According to LAK, MoAl in R-3m, #166 has a calculated E_gap of 0.00 eV.
At the SevenNet-l3i5 (machine-learned potential) level, LiAu2 in P-3m1, #164 (+1.2% (0001) biaxial strain) shows a minimum optical phonon frequency ω_min at the Γ point (imaginary modes negative) of 43.35 cm-1.
At the rev-vdW-DF2 level, Cr2OTeBr2 in Pmm2, #25 shows a ΔEf of -0.70 eV per atom.
According to PET-OMat-S (machine-learned potential), LiVNbO4 in P4_322, #95 (remark: not the ground state) has a V/N of 11.9 Å³ per atom.
According to PBEsol, trigonal Te in P3221 has a second-order elastic constant C44 of 48.78 GPa, a Poisson's ratio νH in the Hill approximation of 0.234, a longitudinal wave speed cL in a polycrystal of 3.289 km/s, a polycrystalline shear wave velocity of 1.938 km/s and a θD^el of 201.7 K. Experiment gives it a C44 of 31.8 GPa (single crystal), a Poisson's ratio of 0.33 (hexagonal), a longitudinal speed of sound of 2610 m/s, or 2.61 km/s, a transverse speed of sound of 1.41 km/s (polycrystal, 98% dense, ultrasonic pulse-echo) and a Debye temperature of 152 K (calorimetric).
At the PBEsol level, ZrNiGe half-Heusler shows a minimum optical phonon frequency ω_min at the Γ point (imaginary modes negative) of 218.1 cm-1.
At the PET-OMat-S (machine-learned potential) level, GdNi2Ge2 in I4/mmm, #139 (remark: without LO-TO splitting) shows a highest-frequency Γ mode without LO–TO splitting of 248 cm-1.
At the revPBE level, Ag5In3Sb4 in Pmm2, #25 (remark: doubtful: it includes the strain energy of another functional's geometry) shows a ΔEf of 0.15 eV per atom.
According to PBEsol, Li4Rh2ZnPb in R3m has a ΔEf of -0.27 eV per atom.
According to PBE, In3Ga2P4As in R3m has a me* of 0.04 mₑ.
At the MACE-MPA-0 (machine-learned potential) level, EuZnTe2 in R-3m, #166 (remark: without LO-TO splitting) shows a highest-frequency Γ mode without LO–TO splitting of 114 cm-1.
At the PET-OMat-S (machine-learned potential) level, NaNbO3 in Amm2, #38 (ε_[010] = -1%, uniaxial) shows an E_strain of 0.685 meV per atom and a uniaxial stress (tension positive) of -1.646 GPa.
According to LAK, LiScN2Cl2 in P21/c (remark: doubtful: it includes the strain energy of another functional's geometry) has a ΔEf of -1.30 eV per atom.
At the MACE-MPA-0 (machine-learned potential) level, IrCu3Al8 in C222, #21 shows a V/N of 15.2 Å³ per atom.
At the PBEsol level, LaYAl2O6 in I-42m shows a me* of 0.63 mₑ.
According to LDA, ordered TlCl0.5I0.5 in R-3m, #166 (constrained to the K2ClI lattice) has a minimum optical phonon frequency ω_min at the Γ point (imaginary modes negative) of 39.55 cm-1.
At the GFN1-xTB (tight binding) level, rock salt SiC in Fm-3m, #225 (ε_[111] = +3.6%, uniaxial) shows an E_strain of 19.34 meV per atom and a uniaxial stress (tension positive) of 18.35 GPa.
According to PBE+U, Ba3MnGaO6 in R-3c, #167 has a V/N of 15.5 Å³ per atom.
According to PBE, PbHgZn6S8 in P3m1, #156 (constrained to the CdHgZn6S8 lattice) has a calculated E_gap of 0.47 eV.
At the r²SCAN level, YLaCl6 in P-6, #174 (+2% (0001) biaxial strain) shows a strain perpendicular to the (0001) plane of -1.950 %.
According to PET-OMAD-S (machine-learned potential), PbGe4Se3Te2 in R3m has a V/N of 24.7 Å³ per atom.
At the PBE level, FeNi2O4 in Fd-3m (remark: doubtful) shows a V/N of 9.5 Å³ per atom.
At the PBE+D3(BJ) level, β-LiAl (ε_[001] = +2%, uniaxial) (remark: without LO-TO splitting) shows a highest-frequency Γ mode without LO–TO splitting of 395 cm-1.
At the PBE+U level, Na2LiVO3 in Pnnm, #58 shows a lattice constant a of 9.176 Å, a cell length b of 9.220 Å and a cell length c of 4.479 Å.
At the r²SCAN level, anatase-type ZrO2 in I41/amd shows a me* of 0.65 mₑ.
At the PBEsol level, LiBiSn2O6 in P4/mmm, #123 shows a me* of 0.34 mₑ.
According to PBE, ErCo4B in P6/mmm, #191 has a ΔEf of -0.32 eV per atom.
According to WC, ZrTiSi2 in Pmm2 has a density of states N(E) averaged over approximately EF ± 0.2 eV of 0.530 states/eV per atom and a mean magnitude of the group velocity on the Fermi surface of 4.232 10⁵ m/s.
According to PBEsol, SnPb5C4Ge2 in P3m1, #156 (at a pressure of 2 GPa) has a density of states N(E) averaged over approximately EF ± 0.4 eV of 0.241 states/eV per atom.
According to PBEsol, ScInO3 in R3c, #161 ((0001)-plane biaxial strain: +2.4%, cell clamped out of plane) has an average in-plane normal stress (+ tensile, − compressive) of 9.712 GPa.
At the LDA level, ZnGeSi2N4 in I-4, #82 shows a V/N of 10.9 Å³ per atom.
According to PBE, LiAgF2 in I-42d, #122 has a calculated E_gap of 1.35 eV.